DFT results

crystal & space group & case & lab value & method & remark & result \\
\hline
Pb5Zn3S7Se & P3m1 & - & - & HSE06@PBE & - & calculated smallest direct gap 1.827 eV \\
W$_3$NbS$_4$Te$_4$ & P3m1, No. 156 & +1.2% biaxial strain in the (0001) plane & - & r²SCAN+D3(BJ) & - & total energy per atom referenced to zero strain 3.776 meV atom⁻¹; direction-averaged in-plane stress σ$_{ip}$ (positive for tension) 2.437 GPa \\
Mg$_2$ZnCl$_6$ (magnesium zinc chloride) & C2/m, No. 12 & - & - & PBE+D3(BJ) & without LO-TO splitting & highest Γ-point phonon frequency 327 1/cm \\
Si2N2O & Cmc21 & -2.4% biaxial strain in the (001) plane & - & PBEsol & - & total energy per atom referenced to zero strain 13.40 meV atom⁻¹; direction-averaged in-plane stress σ$_{ip}$ (positive for tension) -6.952 GPa \\
In5Ga3Te8 & P3m1 & - & - & r²SCAN+D3(BJ) & - & ΔH$_f$ -0.42 eV/atom \\
ZrSn$_2$PtSe$_8$ (zirconium tin platinum selenide) & - & 2D form & - & PBE & - & calculated smallest direct gap 0.366 eV \\
Mg$_2$GeSiN$_4$ & Pc, No. 7 & - & - & HSE06@PBE & - & calculated smallest direct gap 5.172 eV \\
Ge4S3Se & - & sheet & - & r²SCAN+rVV10 & - & electron affinity 3.40 eV \\
SnSi3C4 & P-43m & +0.5% uniaxial strain along [111] & - & PBE0@PBE & doubtful: the k-points may have missed a band edge, or a crossing of bands & calculated bandgap 3.13 eV \\
SrHgPI & Pmm2, No. 25 & - & - & PW91 & doubtful & electron effective mass m* 0.51 mₑ \\
InGaN$_2$ (indium gallium nitride) & P3m1, No. 156 & - & - & PET-MAD-S 1.6 (machine-learned potential) & - & lowest zone-center optical phonon frequency (negative if imaginary) 111.5 1/cm \\
Sn$_3$Ge$_3$N$_8$ & R3, No. 146 & -2.4% biaxial strain in the (0001) plane, other dimensions held & - & PBEsol & - & average nearest-neighbor distance 1.886 Å; smallest first-neighbour distance of tin 1.983 Å; largest Sn–ligand distance in the first coordination shell 2.029 Å \\
La$_2$O$_3$ (lanthanum oxide) & Pbcn, No. 60 & - & La2O3 (Ia-3): volume = 18.62 Å³/atom (diffraction) & PET-MAD-S 1.6+D3(BJ) (machine-learned potential) & - & volume per atom 17.0 Å³ per atom \\
Hf$_2$AuCuSi$_4$ (hafnium gold copper silicide) & P-4m2, No. 115 & - & - & PBE & - & D(E) averaged from about 0.2 eV below to about 0.2 eV above E$_F$ 0.388 states/eV per atom \\
SnCu$_3$O$_4$ (tin copper oxide) & P2/m, No. 10 & at 1.5 GPa & - & PBEsol & - & D(E) averaged from about 0.2 eV below to about 0.2 eV above E$_F$ 0.415 states/eV per atom; spin polarization around the Fermi energy -68.27 %; highest spin moment of any atom 0.522 Bohr magnetons \\
Zn$_2$SSe & P-4m2, No. 115 & - & - & revPBE+D3 & - & volume per atom 20.8 Å³ per atom \\
Sn3GeS8 & - & sheet, +1% uniaxial strain along a shortest lattice vector & - & r2SCAN & - & electron effective mass m* 0.40 mₑ \\
NiAs-type CrTe & - & -3% biaxial strain in the (0001) plane & unstrained CrTe (P63/mmc): saturation moment per atom = 1.25 μB & LDA & - & magnetic moment 1.70 μ_B/atom \\
SnSb$_2$Te$_4$ & R-3m, No. 166 & -1.2% uniaxial strain along [11-20] & - & rev-vdW-DF2 & doubtful: the gap is so narrow that the bands may be crossed or inverted & calculated bandgap 0.09 eV \\
tetragonal BaTiO$_3$ & P4mm, No. 99 & - & - & LDA & - & ΔE relative to Pm-3m -1.38 meV atom⁻¹ \\
BaSrHf2O6 & No. 121 & biaxially strained by +2% in the (110) plane & - & r2SCAN & - & calculated bandgap 4.22 eV \\
D022 NbAl3 & I4/mmm & - & - & PW91 & - & D(E) averaged from about 0.2 eV below to about 0.2 eV above E$_F$ 0.135 states/eV per atom \\
η2-AlCu & C2/m & -2.4% biaxial strain in the (100) plane & unstrained AlCu (η, C2/m): density = 5.31 g/cm³ & PBE & - & unit-cell parameter a 12.13 Å; b 4.003 Å; c-axis length 6.760 Å; mass per unit volume 5.498 g/cm^3; average nearest-neighbor distance 2.453 Å; smallest first-neighbour distance of aluminum 2.420 Å \\
β-ZrNCl & - & - & - & PBE+D3(BJ) & - & ε(0) 12.3 \\